| Crystal | Symmetry | measured | Theory | Remark | Calculated bandgap energy [eV] |
|---|---|---|---|---|---|
| CoCrWO6 (cobalt chromium tungsten oxide) | #102 | - | HSE06 | - | 2.17 |
| C10H8Cl2CuN2 | P-1 | - | HSE06 | - | 3.27 |
| Sr2MnGaTe5 (strontium manganese gallium telluride) | #36 | - | HSE06 | - | 0.00 |
| DyTl3As2O6 | #164 | - | HSE06 | 4f levels left out | 3.49 |
| Ca2Se3O8 | #2 | - | HSE06 | - | 4.92 |
| Sr3Al2Ge2 | Immm | - | r2SCAN | - | 0.00 |
| Ca-Rh-Zn-Ga compound Ca2Rh2Zn3Ga | #8 | - | r2SCAN | - | 0.00 |
| Rb2CaCd2Te4 (rubidium calcium cadmium telluride) | #12 | - | HSE06 | - | 2.19 |
| HgAg2SiSeS3 | #8 | - | GW (G₀W₀@r²SCAN) | - | 1.43 |
| Bi4Te3 (bismuth telluride) | #166 | - | r²SCAN+rVV10 | - | 0.00 |
| PbGaBrCl2 | P21/m | - | r²SCAN+rVV10 | - | 3.16 |
| AgTiS2O8 | #12 | - | HSE06 | - | 3.21 |
| Ni-Pd-Zn compound NiPd2Zn5 | #139 | - | r2SCAN | - | 0.00 |
| Na9FeMo6O24 (sodium iron molybdenum oxide) | #148 | - | HSE06 | - | 4.05 |
| MnAlGe (manganese aluminum germanide) | #8 | MnAlGe (P4/nmm): band gap 0 eV (metallic, no gap) | HSE06 | - | 0.00 |
| Sc-Rh-Ir compound ScRh2Ir | #65 | - | HSE06 | - | 0.00 |